At the DFT-r2SCAN level, purple plague (gold dialuminide) [Fm-3m] shows a line resistivity at 8 nm linewidth and 300 K (square cross-section, r2SCAN) of 16.3 μΩ-cm and a κel(300 K) of 122 W/(m K).
At the r²SCAN+U, at 0 K, by one route level, NiMnSc2O6 [R3] shows a Psp of 86.2 μC cm⁻².
According to vdW-DF-cx, SrAg4Sb2 [R-3m] has a formation energy per atom of -0.3 eV per atom.
According to DFT-r2SCAN, Sr2CeTa2N6 [I4/mmm] has an ε(0) of 38.
According to r²SCAN+rVV10, CsRbSnClF3 [Pnma] has a net spin moment of 0.0 μ_B/atom.
At the DFT-r2SCAN level, ZrCrSi [Pnma] shows a mean atomic volume of 16 Å³/atom.
At the DFT-r2SCAN level, K2Se3 (dipotassium triselenide) [Cmc2_1] shows a max(⟨me*⟩, ⟨mh*⟩) of 2.13 mₑ.
According to r²SCAN+rVV10 with independent particles and HSE06's gap, at long wavelengths, hexagonal lanthanum oxysulphide (gap: HSE06, wavelength: 532, thickness: 500) has a static refractive index in the independent-particle approximation of 2.16 and a long-wavelength birefringence in the independent-particle approximation of 0.014. When it is measured, the refractive index is 2.21.
According to DFT-HSE06, K7TaAs4 [Pmn2_1] has a computed band gap of 1.9 eV. In experiments on it, the band gap is 1.8 eV.
At the DFT-r2SCAN level, KNaB2O4 [C2] shows a volumetric mass density of 2.44 g/cm3 and an E_coh per atom of 5.64 eV per atom.
According to DFT-HSE06, Au2BrCl [Pmma] has a computed Eg^dir of 2.69 eV.
According to the Bethe-Salpeter equation (on r²SCAN's bands, from G0W0's gap), Y2WO6 (yttrium oxytungstate) [P2_12_12_1] has a computed lowest dipole-allowed excitonic transition energy (using the G_0W_0 gap) of 4.47 eV.